{"compound": "hexagonal Th7Pt3(10-10) slab", "space_group": "P6_3mc", "method": "r2SCAN+rVV10", "surface formation energy [J/m2]": 1.4}
{"compound": "orthorhombic HgCd2F6", "space_group": "Immm", "method": "r2SCAN+rVV10, averaged at 300 K", "⟨m_h*⟩ [m_e]": 5.20}
{"compound": "hexagonal ordered Cs0.5K0.5S", "space_group": "P6_3/mmc", "system": "hydrogen at an interstitial site", "method": "the study of a defect (r2SCAN+rVV10, against HSE06's band edges)", "formation energy of the defect with the Fermi level at mid-gap, under growth conditions that favour it [eV]": 0.73}
{"compound": "orthorhombic SrAu2", "space_group": "Imma", "method": "DFT-PBE", "average volume per atom [Å^3/atom]": 25, "expt.": "volume 24.15 Å³/atom (diffraction)"}
{"compound": "cubic HfZrReCu(331) slab", "space_group": "F-43m", "method": "r2SCAN+rVV10", "surface formation energy [J/m2]": 2.4}
{"compound": "rhombohedral HfBrCl", "space_group": "R3m", "method": "HSE06+D3", "theoretical band gap [eV]": 1.3}
{"compound": "tetragonal CaNi2As2", "space_group": "I4/mmm", "method": "DFT-PBE", "theoretical density [g/cm³]": 6.07, "energy above the convex hull of competing phases [meV/atom]": -36, "cohesive energy per atom [eV per atom]": 4.14, "D(E_F) [per eV per atom]": 0.50}
{"compound": "hexagonal Y2Ni2I", "space_group": "P-6m2", "method": "r2SCAN+rVV10", "remark": "the magnetic order is undecided", "highest magnetic moment on any atom [μ_B]": 0.38, "saturation magnetization [T]": 0.06, "unsigned degree of spin polarisation at E_F [%]": 44, "energetic preference for ferromagnetism over the lowest-lying alternative ordering [meV per magnetic atom]": 0.0}